r2SCAN+SOC gives GaY3N (space group Pm-3m) a volume of 21.2 Å³ per atom.

PBEsol predicts that NiIrSb (space group P4/nmm) has a volume of 15.3 Å³ per atom.

AM05 predicts that CdLi4N2 (space group R-3m) has a volume of 11.1 Å³ per atom.

PET-OMat-S (machine-learned potential) gives GaCdRhIr (space group F-43m) a volume of 15.5 Å³ per atom.

r2SCAN gives ordered Mg0.125Zn0.875O (space group P3m1) ((0001) in-plane biaxial strain of +3%) a volume of 12.1 Å³ per atom.

PBEsol gives Bi2Mg2NaK (space group P4mm) a volume of 31.0 Å³ per atom.

r2SCAN gives BaZn2Pb3S6 (space group C2/m) a volume of 25.5 Å³ per atom.

PBEsol predicts that MgZn2In2O6 (space group R3m) has a volume of 12.7 Å³ per atom.

r2SCAN gives ordered Si0.5Ge0.25Sn0.25 (space group R-3m) a volume of 24.3 Å³ per atom.

PET-MAD-S 1.6 (machine-learned potential) predicts that Ga2S2Te (space group Cc) (-1.5% [100] uniaxial strain) has a volume of 25.6 Å³ per atom.

r2SCAN+SOC gives SnZnCu2S4 (space group I-4) a volume of 19.8 Å³ per atom. Experiment gives it a volume of 20.02 Å³/atom (293 K, diffraction).

PET-MAD-S 1.6 (machine-learned potential) predicts that TlCaSbBr2Cl4 (space group C2) has a volume of 34.5 Å³ per atom.

SOGGA gives Cd2Ca2Sr2As2SbP (space group Cm) a volume of 26.4 Å³ per atom.

PBEsol predicts that SnMgPbS3 (space group Imm2) has a volume of 22.5 Å³ per atom.

LDA predicts that InGeTe2 (space group R-3m) has a volume of 27.0 Å³ per atom.

HSE06 predicts that AlGaCdSSe3 (space group P1) ((001) in-plane biaxial strain of -2%) has a volume of 25.0 Å³ per atom.

r2SCAN gives Co3KCs2Se6 (space group C2/m) a volume of 23.0 Å³ per atom.

MS1 gives SrAg3Ga2 (space group P6/mmm) a volume of 20.6 Å³ per atom.

MEAM (force field) predicts that NiCo3Cr (space group Cm) has a volume of 11.1 Å³ per atom.

r2SCAN gives PdZnIn4 (space group P4/mmm) a volume of 22.3 Å³ per atom.

LDA gives Ni2Ta (space group P6/mmm) a volume of 12.3 Å³ per atom. As measured, Ni2Ta (I4/mmm) has a volume of 13.23 Å³/atom (diffraction).

SevenNet-l3i5 (machine-learned potential) gives Al4InSb4P (space group Cm) a volume of 29.2 Å³ per atom.

MACE-MPA-0 (machine-learned potential) predicts that HfLiNO (space group P-6m2) has a volume of 12.0 Å³ per atom.

r2SCAN gives MgSrBaAs2 (space group Cmc21) a volume of 30.6 Å³ per atom.